HSE06 run on La5NdAl6O18 in P321, temperature: 300, grain: 20 finished: phonon thermal conductivity along c at room temperature from Boltzmann transport calculations with the HSE06 hybrid functional = 8.96 W/m-K
HSE06 run on Zn7O6S in R3, temperature: 300 finished: phonon thermal conductivity along c at room temperature from Boltzmann transport calculations with the HSE06 hybrid functional = 22.30 W/m-K
HSE06 run on zinc-blende ZnO, temperature: 300 finished: phonon thermal conductivity along c at room temperature from Boltzmann transport calculations with the HSE06 hybrid functional = 59.64 W/m-K [measured: ZnO (P63mc): thermal conductivity = 54 W/(m K) (single crystal, along c, 300 K)]
HSE06 run on Cd2In4Sn2AsP7 in Cm, temperature: 300 finished: phonon thermal conductivity along c at room temperature from Boltzmann transport calculations with the HSE06 hybrid functional = 24.34 W/m-K
HSE06 run on AlRhO3 in R3m, temperature: 300 finished: phonon thermal conductivity along c at room temperature from Boltzmann transport calculations with the HSE06 hybrid functional = 47.36 W/m-K
HSE06 run on CuAu-type copper indium disulfide, temperature: 300 finished: phonon thermal conductivity along c at room temperature from Boltzmann transport calculations with the HSE06 hybrid functional = 9.11 W/m-K [measured: CuInS2 (chalcopyrite, I-42d): thermal conductivity = 0.037 W/(cm K), or 3.7 W/(m K)]
HSE06+D3 run on BeNH (beryllium imide) in P4/nmm, temperature: 300 finished: phonon thermal conductivity along c at room temperature from Boltzmann transport calculations with the HSE06 hybrid functional = 11.18 W/m-K
HSE06 run on MgPtO3 in R3c, temperature: 300 finished: phonon thermal conductivity along c at room temperature from Boltzmann transport calculations with the HSE06 hybrid functional = 48.46 W/m-K
HSE06 run on Na3AlAs2 in Ibam, temperature: 300 finished: phonon thermal conductivity along c at room temperature from Boltzmann transport calculations with the HSE06 hybrid functional = 1.30 W/m-K
HSE06 run on GeSi8As7 in P2/m, temperature: 300 finished: phonon thermal conductivity along c at room temperature from Boltzmann transport calculations with the HSE06 hybrid functional = 3.94 W/m-K
HSE06 run on ZrSn2O6 in Cmmm, temperature: 300 finished: phonon thermal conductivity along c at room temperature from Boltzmann transport calculations with the HSE06 hybrid functional = 36.05 W/m-K
HSE06+D3 run on 2H-tungsten(IV) sulfide, temperature: 300 finished: phonon thermal conductivity along c at room temperature from Boltzmann transport calculations with the HSE06 hybrid functional = 7.91 W/m-K [measured: thermal conductivity = 2.9 W/(m K) (along c, 295 K, frequency-domain thermoreflectance)]